First-principles data

| crystal | symmetry | system | experiment | method | remark | result |
|---|---|---|---|---|---|---|
| zinc-blende mercury(II) sulfide | - | - | formation enthalpy = -46.7 kJ/mol (298.15 K, critically selected value) | DFT-r2SCAN | - | formation energy -0.19 eV per atom |
| C₃₂H₁₆O₆ | P2₁/c, monoclinic | at 2 GPa | - | rVV10 | - | min. optical phonon freq. at Γ (imag. as negative) 21.28 cm-1 |
| SnTl₄Se₈ | R3m, rhombohedral | - | - | PET-OMAD-S+D3(BJ) (machine-learned potential) | - | average volume per atom 27.1 Å³ per atom |
| SnBeLi₂Se₄ | I4̄, tetragonal | at 0.5 GPa | - | DFT (LDA) | - | hole effective mass m_h* harmonically averaged over directions 0.466 m0 |
| AlRbSe₂O₈ | P3̄m1, trigonal | - | - | DFT-r2SCAN | doubtful | hole effective mass m_h* harmonically averaged over directions 2.042 m0 |
| Al₄Mn₂Sc | I4/mmm, tetragonal | - | - | DFT-r2SCAN | - | c13 17.55 GPa; c33 248.7 GPa; c44 63.89 GPa; maximum local spin moment 2.989 μ_B; ν_VRH 0.177; aggregate compressional wave velocity V_P 6.883 km s⁻¹ |
| FeCo | Pnma, orthorhombic | - | FeCo (Pm-3m): saturation moment per atom = 2.5 μB (0 K) | r2SCAN+rVV10 | - | magnetic moment per atom 2.30 Bohr magnetons per atom |
| MgNdPO | R3̄m, rhombohedral | -0.8% biaxial strain in the (11-20) plane | - | DFT-PBEsol | - | maximum local spin moment 2.842 μ_B; E_strain 1.191 meV atom⁻¹; average in-plane stress (tensile positive) -1.189 GPa |
| NbTiN₂ | P4/mmm, tetragonal | +1.6% biaxial strain in the (001) plane, other dimensions held | - | DFT-r2SCAN | doubtful | E_strain 11.21 meV atom⁻¹ |
| LiO₂Cl | Cmcm, orthorhombic | - | - | DFT (LDA) | doubtful: it relaxed to a cell whose proportions differ from the given one's by over 8% | bulk modulus B 45 GPa |
| Sc4Ni3In | R-3m | on the lattice of Sc4Pd3In | - | DFT-PBEsol | - | D(E) averaged from about 0.2 eV below to about 0.2 eV above E_F 0.693 states/eV per atom; shear modulus (VRH average) 28.08 GPa; isotropic Young's modulus in the Voigt–Reuss–Hill (VRH) scheme 74.09 GPa; c11 105.7 GPa; c12 60.17 GPa; c13 42.03 GPa |
| C₆H₂Br₂N₂O | P2₁2₁2₁, orthorhombic | at 4 GPa | - | r2SCAN+D3(BJ) | - | electron band mass 3.22 m0 |
| C₆H₂₂Br₄N₂Sn | P1̄, triclinic | at 4 GPa | - | rVV10 | - | hole effective mass m_h* harmonically averaged over directions 1.901 m0 |
| Hg₂GeTe₄ | I4̄, tetragonal | -2% biaxial strain in the (100) plane | unstrained Hg2GeTe4 (I-4): band gap = 0.4 eV (polycrystal, Goldsmid-Sharp estimate from the measured Seebeck maximum) | DFT-r2SCAN | - | calculated minimum direct band gap 0.352 eV |
| AuKRbP | P2₁/m, monoclinic | - | - | DFT-HSE06 | - | formation energy -0.49 eV per atom |
| GaCr | Pm3̄m, cubic | - | - | r2SCAN-L | - | magnetic moment per atom 0.00 Bohr magnetons per atom |